crystal; symmetry; case; functional; remark; volume [Å³/atom]; lab value
MgCa2NP; P4/mmm, No. 123; -; HSE06 hybrid DFT; -; 18.6; -
rhombohedral perovskite NiPrO3; -; -; DFT (PBEsol); -; 10.6; NiPrO3 (Pnma): volume 11.09 Å³/atom (diffraction)
PbSn4S2Se3; Imm2, No. 44; at a pressure of 3 GPa; PET-OMat-S (machine-learned potential); -; 25.6; -
GaIn5P5As; P3m1, No. 156; (11-20) biaxial strain, ε = +2%; GFN1-xTB (tight binding); -; 26.5; -
BaLaCu2Sn2; P-3m1; -; DFT (PBEsol); -; 26.1; -
PtAg2F6; R-3, No. 148; -; HSE06 hybrid DFT; doubtful: it relaxed to a cell whose proportions differ from the given one's by over 8%; 16.1; -
ordered In0.5Ga0.5BiS; Cm, No. 8; -; SevenNet-0+D3(BJ) (machine-learned potential); -; 25.9; -
NiCo3; Pm-3m, No. 221; -; r2SCAN meta-GGA; -; 10.7; -
Ta3AsP2; P-6m2, No. 187; -; HSE06 hybrid DFT; -; 16.1; -
LuFrSe2; R-3m, No. 166; (10-10) biaxial strain, ε = +1.6%; DFT (PBEsol); -; 31.4; -
NbHfTiC3; Imm2, No. 44; -; PET-OMAD-S (machine-learned potential); -; 11.1; -
Co2YCaGe2; P-3m1, No. 164; -; r2SCAN meta-GGA; doubtful: it relaxed to a cell whose proportions differ from the given one's by over 8%; 19.0; -
BiSbSeTe2; P2/m, No. 10; +1.5% uniaxial deformation along [010]; r2SCAN+rVV10; -; 32.2; -
Bi2Si2O7; C2/m; -; r2SCAN meta-GGA; -; 13.9; -
AlCuCo2; Fm-3m, No. 225; -; DFT (PBEsol); -; 11.0; -
NiBaO3; P63mc, No. 186; +0.8% uniaxial deformation along [1-100]; DFT (PBEsol); -; 13.0; unstrained NiBaO3 (P63mc): volume 13.20 Å³/atom (diffraction)